Simulation summary

| Compound | Symmetry | Functional | Remark | Result | measured |
|---|---|---|---|---|---|
| CuBiCaSe3 | P21/m | HSE | - | electronic dielectric constant 9.04; refractive index 3.01; birefringence Δn 0.324; reflectance in the transparent region below the gap 0.251; α_e 25.7 Å³ per formula unit | - |
| Sn3TiO8 | Immm | HSE | - | electronic dielectric constant 4.34; refractive index 2.08; birefringence Δn 0.154; reflectance in the transparent region below the gap 0.124; α_e 17.6 Å³ per formula unit | - |
| VTaMgO6 | P42nm | HSE | - | electronic dielectric constant 5.93; refractive index 2.44; birefringence Δn 0.063; reflectance in the transparent region below the gap 0.175; α_e 14.2 Å³ per formula unit | - |
| Y13Gd3O24 | P1 | r2SCAN and HSE06 | - | electronic dielectric constant 3.59; lattice contribution to the static dielectric constant 9.26; refractive index 1.89; birefringence Δn 0.001; reflectance in the transparent region below the gap 0.095; α_e 66.7 Å³ per formula unit | - |
| AuMgCuO4 | Imma | HSE | - | electronic dielectric constant 4.42; refractive index 2.10; birefringence Δn 0.668; reflectance in the transparent region below the gap 0.126; α_e 11.9 Å³ per formula unit | - |
| Sc3RbF10 | Pmma | r²SCAN | has imaginary modes | electronic dielectric constant 2.34; refractive index 1.53; birefringence Δn 0.034; reflectance in the transparent region below the gap 0.044; α_e 14.6 Å³ per formula unit; highest polar LO phonon frequency 649 cm^-1 | - |
| zinc titanium nitride | I-42d | HSE | - | electronic dielectric constant 6.72; refractive index 2.59; birefringence Δn 0.090; reflectance in the transparent region below the gap 0.196; α_e 7.48 Å³ per formula unit | - |
| IrSnSrO6 | P-31c | r2SCAN and HSE06 | - | electronic dielectric constant 4.86; lattice contribution to the static dielectric constant 8.72; refractive index 2.20; birefringence Δn 0.467; reflectance in the transparent region below the gap 0.141; α_e 17.5 Å³ per formula unit | - |
| Ca2MnZrO6 | P21/c | r2SCAN+U and HSE06 | - | electronic dielectric constant 4.97; lattice contribution to the static dielectric constant 19.7; refractive index 2.23; birefringence Δn 0.019; reflectance in the transparent region below the gap 0.145; α_e 15.8 Å³ per formula unit | - |
| BaBi2O4 | R-3m | r2SCAN and r2SCAN+rVV10 | - | electronic dielectric constant 4.65; lattice contribution to the static dielectric constant 6.93; refractive index 2.16; birefringence Δn 0.217; reflectance in the transparent region below the gap 0.134; α_e 18.6 Å³ per formula unit | - |
| Ti4Y2Ba6O17 | P63/mmc | HSE | - | electronic dielectric constant 3.89; refractive index 1.97; birefringence Δn 0.049; reflectance in the transparent region below the gap 0.107; α_e 53.1 Å³ per formula unit | - |
| MoIn2O6 | P42/mnm | HSE | - | electronic dielectric constant 5.20; refractive index 2.28; birefringence Δn 0.113; reflectance in the transparent region below the gap 0.152; α_e 15.4 Å³ per formula unit | - |
| Ti3Ni4Sb4 | I-42m | HSE | - | electronic dielectric constant 18.9; refractive index 4.35; birefringence Δn 0.027; reflectance in the transparent region below the gap 0.392; α_e 41.1 Å³ per formula unit | - |
| V2Bi4O11 | Cm | HSE | - | electronic dielectric constant 5.18; refractive index 2.28; birefringence Δn 0.057; reflectance in the transparent region below the gap 0.152; α_e 33.6 Å³ per formula unit | Bi2VO5.5 (alloy): refractive index 2.4 (film, at 532 nm) |
| AgYSe2 | P212121 | HSE | - | electronic dielectric constant 7.13; refractive index 2.67; birefringence Δn 0.123; reflectance in the transparent region below the gap 0.207; α_e 16.0 Å³ per formula unit | - |
| BiTeO3F | Pca21 | HSE | - | electronic dielectric constant 4.37; refractive index 2.09; birefringence Δn 0.087; reflectance in the transparent region below the gap 0.124; α_e 11.5 Å³ per formula unit | - |
| KCeF4 | Pnma | r2SCAN+U and HSE06 | - | electronic dielectric constant 2.30; lattice contribution to the static dielectric constant 6.54; refractive index 1.52; birefringence Δn 0.044; reflectance in the transparent region below the gap 0.042; α_e 6.72 Å³ per formula unit | - |
| Ag6SeSF2 | P1 | HSE | - | electronic dielectric constant 6.45; refractive index 2.54; birefringence Δn 0.232; reflectance in the transparent region below the gap 0.189; α_e 28.8 Å³ per formula unit | - |
| PtBaAsO6 | P312 | HSE | - | electronic dielectric constant 4.93; refractive index 2.22; birefringence Δn 0.555; reflectance in the transparent region below the gap 0.143; α_e 17.7 Å³ per formula unit | - |
| BaMoB2O6 | P-1 | HSE | - | electronic dielectric constant 3.50; refractive index 1.87; birefringence Δn 0.228; reflectance in the transparent region below the gap 0.092; α_e 13.8 Å³ per formula unit | - |
| BiLu3O3 | C2/m | r²SCAN | - | electronic dielectric constant 9.55; lattice contribution to the static dielectric constant 18.1; refractive index 3.09; birefringence Δn 1.155; reflectance in the transparent region below the gap 0.261; α_e 21.8 Å³ per formula unit | - |
| Zn3MoN4 | Pmn21 | HSE | - | electronic dielectric constant 6.40; refractive index 2.53; birefringence Δn 0.103; reflectance in the transparent region below the gap 0.188; α_e 14.9 Å³ per formula unit | - |
| Ag2SiS3 | Cmc21 | r²SCAN | - | electronic dielectric constant 6.17; lattice contribution to the static dielectric constant 3.12; refractive index 2.48; birefringence Δn 0.068; reflectance in the transparent region below the gap 0.182; α_e 19.3 Å³ per formula unit | - |
| LaCrAs2O8 | P-3m1 | r2SCAN+U and HSE06 | has imaginary modes | electronic dielectric constant 3.39; refractive index 1.84; birefringence Δn 0.020; reflectance in the transparent region below the gap 0.088; α_e 17.7 Å³ per formula unit; highest polar LO phonon frequency 973 cm^-1 | - |
| cubic spinel zinc gallate | - | r²SCAN | - | electronic dielectric constant 3.85; lattice contribution to the static dielectric constant 6.70; refractive index 1.96; birefringence Δn 0.000; reflectance in the transparent region below the gap 0.105; α_e 8.39 Å³ per formula unit | electronic permittivity 3.78 (single crystal, infrared ellipsometry), refractive index 1.936 (spinel, single crystal, at 800 nm, ellipsometry) |
| strontium zinc tantalate | P-3m1 | HSE | - | electronic dielectric constant 3.99; refractive index 2.00; birefringence Δn 0.015; reflectance in the transparent region below the gap 0.111; α_e 23.1 Å³ per formula unit | - |
| CaMn2Sb2 | P-3m1 | HSE | - | electronic dielectric constant 9.85; refractive index 3.14; birefringence Δn 0.053; reflectance in the transparent region below the gap 0.267; α_e 23.1 Å³ per formula unit | - |
| orthorhombic antimony selenide | Pnma | r2SCAN and r2SCAN+rVV10 | - | electronic dielectric constant 10.1; lattice contribution to the static dielectric constant 6.25; refractive index 3.18; birefringence Δn 0.502; reflectance in the transparent region below the gap 0.272; α_e 26.8 Å³ per formula unit | electronic permittivity 13.7 (along a, 300 K, infrared reflectance), refractive index 4.939 (at 800 nm, crystalline state, ellipsometry) |
| Rb2TeO3 | C2/m | r²SCAN | has imaginary modes | electronic dielectric constant 2.67; refractive index 1.63; birefringence Δn 0.038; reflectance in the transparent region below the gap 0.058; α_e 12.0 Å³ per formula unit; highest polar LO phonon frequency 779 cm^-1 | - |
| ZnCdSe2 | Cm | r2SCAN and r2SCAN+rVV10 | - | electronic dielectric constant 6.50; lattice contribution to the static dielectric constant 3.24; refractive index 2.55; birefringence Δn 0.018; reflectance in the transparent region below the gap 0.191; α_e 15.6 Å³ per formula unit | - |
| InSbS4 | P2/m | r2SCAN and r2SCAN+rVV10 | - | electronic dielectric constant 7.62; lattice contribution to the static dielectric constant 6.82; refractive index 2.76; birefringence Δn 0.341; reflectance in the transparent region below the gap 0.219; α_e 22.7 Å³ per formula unit | - |
| brannerite-type zinc metavanadate | C2/m | HSE | - | electronic dielectric constant 4.79; refractive index 2.19; birefringence Δn 0.220; reflectance in the transparent region below the gap 0.139; α_e 13.4 Å³ per formula unit | - |